{"compound": "orthorhombic SnSiO4", "space_group": "Cmmm", "system": "(001) biaxial strain, ε = +1.6%", "method": "r2SCAN+D3(BJ)", "volume [Å³ per atom]": 10.0}
{"compound": "tetragonal Bi4InCdSr2", "space_group": "I-4m2", "method": "PBE", "volume [Å³ per atom]": 32.1}
{"compound": "ZnSnN2", "space_group": "R3m", "method": "PBE+D3", "volume [Å³ per atom]": 14.1}
{"compound": "LaRu4P12", "space_group": "Im-3", "method": "PBEsol", "volume [Å³ per atom]": 15.2}
{"compound": "thortveitite-type Mg2As2O7", "system": "-2% uniaxial strain parallel to [100]", "method": "r²SCAN", "volume [Å³ per atom]": 11.7, "experimental value": "unstrained Mg2As2O7 (C2/m): volume 11.77 Å³/atom (diffraction)"}
{"compound": "3C-SiC", "space_group": "F-43m", "method": "PBE", "volume [Å³ per atom]": 10.5, "experimental value": "volume 10.35 Å³/atom (diffraction)"}
{"compound": "B2 RuSc", "space_group": "Pm-3m", "system": "(111) biaxial strain, ε = +1%", "method": "PBEsol", "volume [Å³ per atom]": 16.1, "experimental value": "unstrained RuSc (Pm-3m): volume 16.43 Å³/atom (diffraction)"}
{"compound": "rhombohedral In5NAs4", "space_group": "R3m", "method": "r²SCAN", "volume [Å³ per atom]": 25.8}
{"compound": "monoclinic Cd4SrBaSi4", "space_group": "Cm", "system": "(001) biaxial strain, ε = +1%", "method": "PET-OMat-S (machine-learned potential)", "volume [Å³ per atom]": 24.3}
{"compound": "tetragonal TaK2SbO6", "space_group": "P4/mmm", "system": "+3% uniaxial strain parallel to [110]", "method": "SevenNet-0 (machine-learned potential)", "volume [Å³ per atom]": 13.3}
{"compound": "monoclinic Ti2WHfSi4", "space_group": "Pm", "system": "(001) biaxial strain, ε = +3%", "method": "PBEsol", "volume [Å³ per atom]": 15.3}
{"compound": "GaB5N6", "space_group": "P-62m", "system": "-1.6% biaxial strain in the (11-20) plane", "method": "rev-vdW-DF2", "volume [Å³ per atom]": 9.4}
{"compound": "rhombohedral SnCaO3", "space_group": "R3m", "method": "LDA", "volume [Å³ per atom]": 12.9, "experimental value": "SnCaO3 (Pm-3m): volume 10.97 Å³/atom (diffraction)"}
{"compound": "PtCoNi2Si4", "space_group": "Pm", "method": "MACE-MPA-0 (machine-learned potential)", "volume [Å³ per atom]": 12.8}
{"compound": "monoclinic GeSiN2O", "space_group": "Cm", "method": "PBEsol", "volume [Å³ per atom]": 12.6}
{"compound": "Li3Al2", "space_group": "R-3m", "system": "+2% biaxial strain in the (0001) plane", "method": "PBE", "volume [Å³ per atom]": 16.9}
{"compound": "orthorhombic Ag4Mn2LaTm", "space_group": "Cmcm", "method": "PBE", "volume [Å³ per atom]": 22.0}
{"compound": "monoclinic Ni5Pd3Si8", "space_group": "Pm", "system": "(010) biaxial strain, ε = +3%", "method": "MACE-MPA-0 (machine-learned potential)", "volume [Å³ per atom]": 13.3}
{"compound": "monoclinic Cr2VCa4O10", "space_group": "Cm", "method": "PBE+U", "volume [Å³ per atom]": 11.8}
{"compound": "cubic AgLuK2I6", "space_group": "Fm-3m", "method": "PBEsol", "volume [Å³ per atom]": 40.2}
{"compound": "monoclinic HfGeTi2O8", "space_group": "P2", "method": "PBEsol", "volume [Å³ per atom]": 11.8}
{"compound": "trigonal SiSn", "space_group": "P-3m1", "method": "PBEsol", "volume [Å³ per atom]": 26.5}
{"compound": "MnVP2", "space_group": "P-3m1", "method": "SevenNet-0 (machine-learned potential)", "remark": "doubtful: it relaxed to a cell whose proportions differ from the given one's by over 8%", "volume [Å³ per atom]": 12.4}
{"compound": "rhombohedral TaAgP2", "space_group": "R-3m", "system": "under an applied pressure of 5 GPa", "method": "SevenNet-0 (machine-learned potential)", "volume [Å³ per atom]": 17.1}
{"compound": "trigonal Hg2SSe", "space_group": "P3m1", "method": "PBE+D3", "volume [Å³ per atom]": 27.8}
{"compound": "orthorhombic Zn2Cd3Mg3O8", "space_group": "Pmm2", "system": "(001) biaxial strain, ε = -3%", "method": "PBE", "volume [Å³ per atom]": 11.0}
{"compound": "trigonal ZrSi5C6", "space_group": "P3m1", "method": "PBEsol", "volume [Å³ per atom]": 11.2}
{"compound": "tetragonal ZrHfO4", "space_group": "P4/nbm", "method": "PBEsol", "volume [Å³ per atom]": 10.8}
{"compound": "trigonal Pt3ZrSe5Te3", "space_group": "P3m1", "method": "PBE+D3(BJ)", "volume [Å³ per atom]": 22.8}
{"compound": "orthorhombic Pb3SnSe4", "space_group": "Cmmm", "system": "(001) biaxial strain, ε = +1.5%", "method": "CHGNet 0.3.0 (machine-learned potential)", "volume [Å³ per atom]": 29.6}
{"compound": "orthorhombic IrRu5MoW", "space_group": "Amm2", "method": "r²SCAN", "volume [Å³ per atom]": 14.1}
{"compound": "tetragonal Hg4CBr4", "space_group": "I4/mmm", "method": "PET-OMat-S (machine-learned potential)", "volume [Å³ per atom]": 23.3}